We ran r²SCAN on a (11$\bar{2}$0) slab of VFe$_{3}$Si$_{2}$ in P$\bar{3}$m1 and found that its work function Φ is 4.60 eV. We ran r²SCAN on the (01-18) surface of Nb4Au in R-3m and found that its work function Φ is 4.25 eV. When a (013) slab of ZrCuGe in Pnma is calculated with GGA-PBEsol, the work function Φ is 4.15 eV. We ran r²SCAN on a (114) slab of Ca$_{3}$Ga$_{2}$Ge$_{3}$ in Pnma and found that its work function Φ is 3.71 eV. We ran r²SCAN on a (111) slab of Hf$_{2}$RuOs in Fm$\bar{3}$m and found that its work function Φ is 3.68 eV. When the (010) Bi2Ir surface in #14 is calculated with r²SCAN+rVV10, the work function Φ is 4.40 eV. When a (110) slab of Heusler Ni$_{2}$ZrGa (ISPIN = 1) is calculated with r²SCAN, the work function Φ is 3.86 eV. When a (110) slab of AcSi$_{2}$ in I4$_{1}$/amd is calculated with r²SCAN, the work function Φ is 3.33 eV. When a (221) slab of Nb$_{6}$PdPt in Pm$\bar{3}$ is calculated with r²SCAN, the work function Φ is 3.92 eV. When a (121) slab of MgNiIr in Imma is calculated with r²SCAN+rVV10, the work function Φ is 4.46 eV. When the (001) surface of Zr2Co3Ni4 in Fmmm is calculated with r²SCAN, the work function Φ is 4.57 eV. When a (011) slab of Hf$_{3}$Ni$_{5}$ in Cmcm (ISPIN = 1) is calculated with r²SCAN, the work function Φ is 4.13 eV. We ran r²SCAN+rVV10 on a (21$\bar{3}$0) slab of α-Hf and found that its work function Φ is 3.47 eV. When Hf (P63/mmc) is measured, the work function is 3.53 eV (thermal work function, thermionic). We ran r²SCAN on a (001) slab of Y$_{4}$Te$_{3}$S$_{2}$ in C2/m and found that its work function Φ is 3.25 eV. We ran r²SCAN+rVV10 on a (40$\bar{1}$) slab of Ba$_{3}$Au$_{4}$Sb$_{4}$ in C2/m and found that its work function Φ is 3.14 eV. When a (131) slab of TaNi$_{5}$ in Cmmm (ISPIN = 1) is calculated with r²SCAN+rVV10, the work function Φ is 5.07 eV. We ran r²SCAN+rVV10 on a (100) slab of Sc$_{4}$Te$_{5}$S in C2/m and found that its work function Φ is 5.00 eV. We ran r²SCAN on a (104) slab of W$_{5}$Mo$_{3}$ in P4/mmm and found that its work function Φ is 4.71 eV. We ran r²SCAN on a (210) slab of ErIrGa in Pnma and found that its work function Φ is 3.76 eV. We ran r²SCAN on a (211) slab of cubic perovskite BaMoO$_{3}$ in Pm$\bar{3}$m and found that its work function Φ is 3.31 eV. When a (001) slab of Ti$_{3}$O$_{5}$ in C2/m is calculated with r²SCAN, the work function Φ is 4.54 eV. When a (001) slab of InSn$_{2}$Bi in Pmmn is calculated with RPBE, the work function Φ is 3.85 eV. When the (100) surface of LiHf4N5 in I4/m is calculated with r²SCAN+rVV10, the work function Φ is 2.05 eV. When a (110) slab of Ti3P-type Ta$_{3}$Si is calculated with r²SCAN, the work function Φ is 3.75 eV. We ran r²SCAN on the (40-1) surface of HfZr4O in C2/c and found that its work function Φ is 3.32 eV. We ran r²SCAN on a (010) slab of HfZnAl in Cmmm and found that its work function Φ is 4.03 eV. When a (210) slab of YRuAl in Pnma is calculated with r²SCAN+rVV10, the work function Φ is 3.87 eV. When a (041) slab of TaBe in Cmcm is calculated with GGA-PBEsol, the work function Φ is 4.58 eV. When a (110) slab of Sb$_{5}$Se in Imm2 is calculated with r²SCAN+rVV10, the work function Φ is 4.32 eV. We ran r²SCAN+rVV10 on a (301) slab of SnSe$_{2}$ in I4/mcm and found that its work function Φ is 5.03 eV. When SnSe2 (1T (CdI2-type), P-3m1) is measured, the work function is 5.35 eV (film, (001) face, UPS). When a (100) slab of Nb$_{4}$CoSi in P4/mcc (ISPIN = 1) is calculated with GGA-PBEsol, the work function Φ is 4.33 eV. We ran r²SCAN on the (010) surface of Ca2Ga3 in Immm and found that its work function Φ is 3.69 eV.